Calculations on Ga2B2AsPSb2 (C2) with MS-PBEl yield a mean atomic volume of 19.8 Å^3/atom.
Calculations on Sr2ScO4 (I4/mmm) with PBEsol yield a mean atomic volume of 14.7 Å^3/atom.
With WC, we obtain for HfTiB4 (Pmmm) a mean atomic volume of 9.2 Å^3/atom.
With LDA, we obtain for germanous oxide (Imm2) a mean atomic volume of 18.7 Å^3/atom.
Calculations on Ti2SrN3 (Immm) with TM yield a mean atomic volume of 12.5 Å^3/atom.
With HSE06, we obtain for Ga3B2P3Sb2 (R3m) ((0001)-plane biaxial strain: +1%) a mean atomic volume of 19.9 Å^3/atom.
With WC, we obtain for BeCsAs (P6_3/mmc) a mean atomic volume of 25.7 Å^3/atom.
Calculations on AlInZnSe3Te (P1) with PET-OMAD-S (machine-learned potential) yield a mean atomic volume of 26.5 Å^3/atom.
Calculations on ordered Cd0.4Hg0.4Zn0.2Se (R3m) ((10-10)-plane biaxial strain: +2.4%) with PET-OMat-S (machine-learned potential) yield a mean atomic volume of 29.7 Å^3/atom.
With HSE06, we obtain for A15 IrV3 (Pm-3n) a mean atomic volume of 13.3 Å^3/atom. As measured, it has a volume of 13.70 Å³/atom (diffraction).
With r2SCAN, we obtain for Ge5C (I-4m2) a mean atomic volume of 18.8 Å^3/atom.
With PBEsol, we obtain for delafossite AgAlO2 (R-3m) (+0.75% biaxial strain in the (10-10) plane) a mean atomic volume of 11.1 Å^3/atom. Experiment gives unstrained AgAlO2 (P63/mmc) a volume of 11.09 Å³/atom (diffraction).